Task: estimate the N12 result for GaAl$_{4}$N$_{5}$ [Imm2, orthorhombic] (remark: doubtful).
Answer: mean electron effective mass 0.38 m_e

Task: estimate the DFT (LDA) result for VPdCoNi [Pmmm, orthorhombic].
Answer: volume 11.5 Å³/atom

Q: What does DFT (LDA) give for gray As [R-3m] (+4.5% uniaxial strain along [11-20])?
A: The volume is 20.7 Å³/atom.
As measured, unstrained As (R-3m) has a volume of 21.53 Å³/atom (diffraction).

Task: estimate the PET-OMat-S (machine-learned potential) result for Sr$_{3}$Ca$_{3}$Pb$_{10}$ [C2, monoclinic].
Answer: bulk modulus 28 GPa

Q: What does PBE0 give for diarsenic trisulfide [P$\bar{1}$, triclinic] (+1% biaxial strain in the (001) plane)?
A: The computed smallest direct gap is 3.809 eV.
In the lab, unstrained As2S3 (phase not stated) shows a smallest direct gap of 2.8 eV (single crystal, absorption).

Q: What does evGW0@r2SCAN give for Pb$_{2}$Hg$_{2}$SeTe$_{3}$ [P$\bar{4}$m2, tetragonal]?
A: The computed band gap is 0.83 eV.

Q: What does BEEF-vdW give for ReMn$_{2}$Ga [Fm$\bar{3}$m, cubic]?
A: The bulk modulus is 255 GPa.

Task: estimate the DFT (r2SCAN) result for W$_{2}$Ta$_{2}$C$_{3}$ [C2/m, monoclinic].
Answer: bulk modulus 321 GPa

Task: estimate the MACE-MPA-0 (machine-learned potential) result for MnZn$_{3}$Pt$_{12}$ [Im$\bar{3}$m, cubic].
Answer: lowest optical phonon at the zone centre (negative if imaginary) 50.27 cm⁻¹

Task: estimate the DFT (r2SCAN) result for CuIn$_{5}$ [P4/mmm, tetragonal] (-4.5% biaxial strain in the (100) plane).
Answer: density of states within about 0.2 eV of the Fermi level 0.399 states/eV per atom and mean in-plane stress, positive in tension -2.378 GPa

Task: estimate the optB88-vdW result for Mg$_{2}$CuInS$_{4}$ [I$\bar{4}$2m, tetragonal] (remark: doubtful).
Answer: hole mass (harmonic mean over directions) 0.665 m_e

Task: estimate the PET-OMat-S (machine-learned potential) result for Pd$_{4}$In$_{3}$Sn$_{3}$ [Pm, monoclinic].
Answer: formation energy -0.41 eV/atom

Q: What does DFT (r2SCAN) give for CaLaAl4 [F-43m]?
A: The formation energy is -0.44 eV/atom.

Q: What does DFT-PBEsol give for TiFeCoGe [F$\bar{4}$3m, cubic]?
A: The volume is 11.8 Å³/atom.

Task: estimate the DFT-PBEsol result for AuPF$_{6}$ [F$\bar{4}$3m, cubic].
Answer: energy relative to the Fm-3m structure -20.54 meV/atom

Q: What does DFT-PBEsol give for hexagonal close-packed metallic rhodium?
A: The density of states within about 0.2 eV of the Fermi level is 1.643 states/eV per atom, the mean Fermi velocity is 3.871 10⁵ m/s and the energy relative to the fcc structure is 40.42 meV/atom.